CaGeMg(110) surface (F-43m), 19.2 Å slab by WC => ionization potential (IP) 3.2 eV
CdS3SeZn3 (Amm2) by DFT-PBE => D_calc 4.483 g/cm3, ⟨d_NN⟩ 2.413 Å, lattice constant a 3.963 Å, unit cell dimension b 8.003 Å, c-axis lattice parameter 11.30 Å, mean interatomic distance between zinc and its 4 nearest neighbouring atoms 2.410 Å
Pb5S4Se (C2/m) by PET-OMat-S (machine-learned potential) => bulk elastic modulus 49 GPa
AgCl, film with its surfaces parallel to the (001) planes, thickness t ≈ 11 Å by HSE06@PBE => CBM depth below vacuum 4.1 eV
S3SnSr(010) surface (Pnma), 5.8 Å slab by DFT (LDA) => computed energy gap 1.4 eV
ferroelectric LiNbO3 (R3c) by DFT-PBEsol => computed energy gap 3.5 eV [experimental value: optical gap = 3.78 eV]
stishovite (SiO2) (P42/mnm) by hybrid DFT (HSE06) => computed widest band gap in the vicinity of the Fermi level 7.676 eV, computed occupied-unoccupied gap 7.676 eV [experimental value: optical gap = 8.75 eV (single crystal, 290 K, optical absorption threshold)]
MoRe2Ti (Fm-3m) by DFT-PBE => N(E) within ~0.2 eV of E_F 0.398 states/eV per atom, mean carrier speed at the Fermi energy 4.083 10⁵ m/s
SbSe3Sr, 2D form by DFT-PBE => ionization potential (IP) 6.1 eV
CaGeSi (R3m) by MS2 => N(E) within ~0.4 eV of E_F 0.215 states/eV per atom
wurtzite MgTe, substitutional antimony on the tellurium site (SbTe), 1 out of 18 by DFT-PBEsol => net spin magnetisation per cell 1 Bohr magnetons, maximum spin magnetic moment on a single atom 0.219 Bohr magnetons
Cd2MgO4Zn (Pmmm) by DFT (r2SCAN) => formation energy per atom -1.6 eV atom⁻¹
In2Al6As5N3 (Pm) by PET-MAD-S 1.6 (machine-learned potential) => mean atomic volume 18 Å3/atom
Fe2O3 (R-3c) by PBE+U => maximum spin magnetic moment on a single atom 4.163 Bohr magnetons [experimental value: Fe2O3 (α, corundum, R-3c): ordered moment = 5 μB (for Fe, approximate, neutron diffraction)]
Ni3Sn4(001) surface (C2/m), 5.0 Å slab by DFT-PBEsol => surface energy per unit area 1.0 J/m²
cubic K2SiF6 (Fm-3m), Rb substituting for K, 1 in 8 by DFT (LDA) => substitution energy 0.1 eV
HfS6Zr2 (P-3m1) by DFT (LDA) => mean atomic volume 18 Å3/atom
Se (Pm-3m) by PBE+D3 => mean atomic volume 22 Å3/atom [experimental value: Se (P21/c): volume = 28.47 Å³/atom (173 K, diffraction)]
NbO8TaV2 (Imm2) by LAK (remark: doubtful: it includes the strain energy of another functional's geometry) => formation energy per atom -2.9 eV atom⁻¹
YNi2Si2 (I4/mmm), (100) surface, 5.9 Å film by DFT (r2SCAN) (remark: doubtful: it includes the strain energy of another functional's geometry) => surface energy per unit area 1.9 J/m²
Ga3Ge2 (R-3m), (10-11) surface, 7.9 Å film by rev-vdW-DF2 => work function φ 4.3 eV
InGaSTe (Pmn21), (100) surface, 8.2 Å film by HSE06@PBE => computed min. direct gap 1.156 eV
HgPb3SeTe3 (Amm2), neutral antisite lead on the selenium sublattice (PbSe), 32-atom supercell by DFT-PBEsol => computed occupied-unoccupied gap 0.000 eV
C2TaV(110) surface (P4/mmm), 6.5 Å slab by DFT (r2SCAN) => work function φ 3.7 eV